Simulation summary

Measurements on TiNbCN (alloy, Fm-3m) find a Young's modulus of 460 GPa (sound velocity). TiNbCN (P4/mmm) was studied in PET-MAD-S 1.6 (machine-learned potential), where its G<sub>VRH</sub> equals 163.0 GPa, its polycrystalline Young's modulus (Hill) equals 402.5 GPa, its elastic stiffness constant C<sub>11</sub> equals 451.0 GPa, its elastic stiffness constant C<sub>12</sub> equals 193.1 GPa, its elastic stiffness constant C<sub>13</sub> equals 100.1 GPa and its elastic stiffness constant C<sub>33</sub> equals 586.7 GPa.
Experimentally, TiSi (Pnma) has a Young's modulus of 214.84 GPa. TiSi (Fm-3m) was studied in MACE-MPA-0 (machine-learned potential), where its G<sub>VRH</sub> equals 39.09 GPa, its polycrystalline Young's modulus (Hill) equals 105.2 GPa, its elastic stiffness constant C<sub>11</sub> equals 281.7 GPa, its elastic stiffness constant C<sub>12</sub> equals 29.50 GPa, its elastic stiffness constant C<sub>44</sub> equals 12.84 GPa and its ν<sub>VRH</sub> equals 0.346.
Fe9Pt2Co (P4/mmm) was studied in PET-OMat-S (machine-learned potential), where its G<sub>VRH</sub> equals 61.10 GPa, its polycrystalline Young's modulus (Hill) equals 163.2 GPa, its elastic stiffness constant C<sub>11</sub> equals 271.1 GPa, its elastic stiffness constant C<sub>12</sub> equals 69.82 GPa, its elastic stiffness constant C<sub>13</sub> equals 154.4 GPa and its elastic stiffness constant C<sub>33</sub> equals 192.7 GPa.
Within DFT-PBEsol, Rb<sub>4</sub>PtPd (R-3m) (on the lattice of K4PtPd) is found to have a G<sub>VRH</sub> of 6.25 GPa, a polycrystalline Young's modulus (Hill) of 17.03 GPa, an elastic stiffness constant C<sub>11</sub> of 28.77 GPa, an elastic stiffness constant C<sub>12</sub> of 16.19 GPa and an elastic stiffness constant C<sub>13</sub> of 17.48 GPa.
Within MACE-MPA-0 (machine-learned potential), Sc<sub>2</sub>BiAlO<sub>6</sub> (R3) is found to have a G<sub>VRH</sub> of 60.90 GPa, a polycrystalline Young's modulus (Hill) of 161.5 GPa, an elastic stiffness constant C<sub>11</sub> of 259.6 GPa, an elastic stiffness constant C<sub>12</sub> of 131.8 GPa, an elastic stiffness constant C<sub>13</sub> of 101.6 GPa and an elastic stiffness constant C<sub>33</sub> of 217.4 GPa.
TiSiO<sub>4</sub> (F-43m) was studied in DFT-PBEsol, where its G<sub>VRH</sub> equals 25.68 GPa, its polycrystalline Young's modulus (Hill) equals 71.74 GPa, its elastic stiffness constant C<sub>11</sub> equals 138.5 GPa, its elastic stiffness constant C<sub>12</sub> equals 104.6 GPa and its elastic stiffness constant C<sub>44</sub> equals 33.90 GPa.
Within PET-OMAD-S (machine-learned potential), W3Mo2Si10 (C2/m) is found to have a G<sub>VRH</sub> of 164.2 GPa, a polycrystalline Young's modulus (Hill) of 390.4 GPa, a ν<sub>VRH</sub> of 0.189, a polycrystalline longitudinal elastic wave velocity v<sub>l</sub> of 7.095 km/s, a transverse sound velocity v<sub>t</sub> of the polycrystalline aggregate of 4.394 km/s and an elastic Debye temperature θ<sub>D</sub> of 608.3 K.
Within MACE-MPA-0 (machine-learned potential), ordered CaMg<sub>1.75</sub>Zn<sub>0.25</sub> (Amm2) is found to have a G<sub>VRH</sub> of 17.73 GPa and a polycrystalline Young's modulus (Hill) of 44.71 GPa.
Within PET-OMAD-S (machine-learned potential), K<sub>2</sub>PdC<sub>2</sub> (P-3m1) (on the lattice of Rb2PdC2) is found to have a G<sub>VRH</sub> of 12.97 GPa, a polycrystalline Young's modulus (Hill) of 33.42 GPa, an elastic stiffness constant C<sub>11</sub> of 24.71 GPa, an elastic stiffness constant C<sub>12</sub> of 8.44 GPa, an elastic stiffness constant C<sub>13</sub> of 5.68 GPa and an elastic stiffness constant C<sub>33</sub> of 239.2 GPa.
Mo<sub>2</sub>CrN<sub>3</sub> (R-3c) was studied in MACE-MPA-0 (machine-learned potential), where its G<sub>VRH</sub> equals 168.5 GPa, its polycrystalline Young's modulus (Hill) equals 437.2 GPa, its ΔE relative to the R-3 configuration equals 18.55 meV atom⁻¹, its ν<sub>VRH</sub> equals 0.297, its polycrystalline longitudinal elastic wave velocity v<sub>l</sub> equals 8.343 km/s and its transverse sound velocity v<sub>t</sub> of the polycrystalline aggregate equals 4.484 km/s.
WO<sub>3</sub> (Pm-3m) was studied in DFT-PBEsol, where its G<sub>VRH</sub> equals 131.5 GPa, its polycrystalline Young's modulus (Hill) equals 335.5 GPa, its elastic stiffness constant C<sub>11</sub> equals 656.8 GPa, its elastic stiffness constant C<sub>12</sub> equals 45.97 GPa and its elastic stiffness constant C<sub>44</sub> equals 68.68 GPa.
ordered Hg<sub>0.5</sub>Cd<sub>0.5</sub>Se (P3m1) (on the lattice of HgZnSe2) was studied in PET-OMat-S (machine-learned potential), where its G<sub>VRH</sub> equals 9.04 GPa, its polycrystalline Young's modulus (Hill) equals 26.03 GPa, its elastic stiffness constant C<sub>11</sub> equals 82.34 GPa, its elastic stiffness constant C<sub>12</sub> equals 69.66 GPa, its elastic stiffness constant C<sub>13</sub> equals 61.73 GPa and its elastic stiffness constant C<sub>33</sub> equals 102.2 GPa.